DFT results

compound, space group, case, observed, functional, remark, result
Cs₂PdSe₂ (cesium palladium selenide), No. 71, -, -, r2SCAN meta-GGA, -, harmonic mean of the directional hole effective masses 1.220 mₑ
Mg4Te2I3Br, Cm, -, -, r2SCAN+D3(BJ)-ATM, without LO-TO splitting, highest-frequency Γ mode without LO–TO splitting 294 1/cm
HgMn3Se3Te, P3m1, spins ferromagnetic, -, HISS, -, largest on-site spin moment 4.658 μ_B
thortveitite-type Mg₂As₂O₇, -, -, -, HSE06+BSE, -, ground-state direct-exciton binding energy 0.763 eV; first bright exciton energy EX 4.631 eV; energy at which optical absorption first reaches 10 per micrometre 4.504 eV; R at 589 nm 8.653 %; index of refraction n for 589 nm light 1.833
HfZrPd12In2, I4/mmm, -, -, DFT (PBEsol), -, formation enthalpy -0.70 eV atom⁻¹
HgZnTe2, P63mc, -, -, DFT (PBEsol), -, min. optical phonon freq. at Γ (imag. as negative) 19.47 1/cm
MgAg₂F₈ (magnesium silver fluoride), No. 97, -, -, HSE06 hybrid DFT, -, calculated smallest direct gap 3.270 eV; median optical excitation energy 6.279 eV
Sb₂RuFeO₆, No. 8, [100] axis strained uniaxially by -4.5%, -, r2SCAN meta-GGA, -, "average DOS within approximately ±0.2 eV of the Fermi level 0.303 states/eV per atom; spin polarisation in the vicinity of the Fermi level -99.81 %; largest on-site spin moment 4.048 μ_B; ΔE vs. the undeformed cell 9.036 meV atom⁻¹; σ (uniaxial, tension positive) -4.620 GPa"
antifluorite Li₂Se, -, -, -, optB88-vdW, -, Poisson's ratio (Voigt–Reuss–Hill average) 0.190; aggregate compressional wave velocity VP 4.980 km/s; S-wave velocity of the polycrystalline material 3.081 km/s; Debye temperature (elastic) 385.6 K
Y-Zn-In compound Y₂Zn₂In, No. 127, -, -, r2SCAN-L, doubtful, average DOS within approximately ±0.2 eV of the Fermi level 0.668 states/eV per atom
Pd₃InSn₂Sb₆ (palladium indium tin antimonide), No. 148, -, -, BEEF-vdW, -, calculated VBM–CBM gap 0.00 eV
C4H11NO2Se, Pmn21, on the lattice of C4H11NO2S, -, G0W0+BSE, -, ground-state direct-exciton binding energy 1.650 eV; first bright exciton energy EX 6.043 eV; RI at 589 nm (incl. excitons) 1.638
PbCdSe₂ (lead cadmium selenide), No. 156, at a pressure of 8 GPa, -, CAM-B3LYP, -, calculated VBM–CBM gap 3.05 eV
YScN₂ (yttrium scandium nitride), No. 12, [010] axis strained uniaxially by -1.5%, -, LAK, -, calculated smallest direct gap 1.157 eV
Cu₂GaMnSe₄ (copper gallium manganese selenide), No. 39, -, -, AM05+SOC, not the ground state, average DOS within approximately ±0.4 eV of the Fermi level 0.379 states/eV per atom; largest on-site spin moment 3.912 μ_B
Ti₄PbN₂ (titanium lead nitride), No. 63, -, -, r2SCAN meta-GGA, -, mass per unit volume 7.434 g/cc; average nearest-neighbour interatomic distance 2.208 Å; lattice parameter along the a axis 3.246 Å; lattice parameter b 10.68 Å; c lattice constant 11.00 Å; average distance from the Pb site to its 6 nearest neighbors 2.789 Å
Ti-Mo-Co compound TiMoCo₆, No. 187, -, -, MACE-MPA-0 (machine-learned potential), -, min. optical phonon freq. at Γ (imag. as negative) 116.8 1/cm
CaF2-type PtAl₂, -, [111] axis strained uniaxially by +1%, unstrained PtAl2 (Fm-3m): volume = 17.20 Å³/atom (diffraction), r2SCAN meta-GGA, -, V/N 17.2 Å³ per atom
MnFe₁₁Pt₄Pd₂Ni₂, No. 107, -, -, DFT (PBEsol), -, V/N 12.4 Å³ per atom
Ag-Cu-Al compound AgCu₂Al₄, No. 166, -, -, PET-OMat-S (machine-learned potential), -, bulk elastic modulus 81 GPa
chalcopyrite AgAlTe₂, -, -1.5% equibiaxial strain in (100), -, mBJ, -, harmonic mean of the directional hole effective masses 0.452 mₑ
B20 PtAl, -, -, -, WC, -, average DOS within approximately ±0.2 eV of the Fermi level 0.210 states/eV per atom
Sr₆SnO₈ (strontium tin oxide), No. 225, -, -, PBEsol+D3(BJ), -, formation enthalpy -2.74 eV atom⁻¹
Ba₂EuSb₂ (barium europium antimonide), No. 164, -, -, DFT (PBEsol), -, largest on-site spin moment 6.650 μ_B
TaWTi2C4, C2/m, -, -, PET-OMat-S (machine-learned potential), -, Voigt–Reuss–Hill shear modulus 183.0 GPa; Hill-averaged Young's modulus 452.9 GPa; Poisson's ratio (Voigt–Reuss–Hill average) 0.237; aggregate compressional wave velocity VP 7.278 km/s; S-wave velocity of the polycrystalline material 4.270 km/s; Debye temperature (elastic) 643.2 K
Al-Ag compound Al₅Ag, No. 51, -, -, HSE06 hybrid DFT, -, calculated VBM–CBM gap 0.00 eV
B2 YPd, -, -, -, MEAM (force field), -, V/N 20.9 Å³ per atom
SrPbHf2O6, P4/mmm, -, -, SevenNet-0 (machine-learned potential), -, Voigt–Reuss–Hill shear modulus 87.37 GPa; Hill-averaged Young's modulus 223.2 GPa; single-crystal elastic constant C11 323.9 GPa; single-crystal elastic constant C12 89.49 GPa; single-crystal elastic constant C13 88.98 GPa; single-crystal elastic constant C33 322.8 GPa
Ni-Cu compound Ni₇Cu₂, No. 162, -, -, DFT (PBEsol), -, formation enthalpy 0.03 eV atom⁻¹
LaBi₂O₄Cl, No. 123, "+1% equibiaxial strain in (001), other strain components zero", -, PBEsol+D3(BJ)-ATM, -, ΔE vs. the undeformed cell 2.628 meV atom⁻¹; average in-plane stress (tensile positive) 2.444 GPa
In₅AsAlP₇, No. 160, -, -, r2SCAN meta-GGA, -, lattice parameter along the a axis 4.192 Å; c lattice constant 67.59 Å; mass per unit volume 4.325 g/cc; average nearest-neighbour interatomic distance 2.481 Å; minimum first-shell distance around As 2.326 Å; maximum distance from As to its first-shell neighbors 2.429 Å
In₂TiF₆ (indium titanium fluoride), No. 164, [11̄00] axis strained uniaxially by +1.6%, -, DFT (PBEsol), -, V/N 15.8 Å³ per atom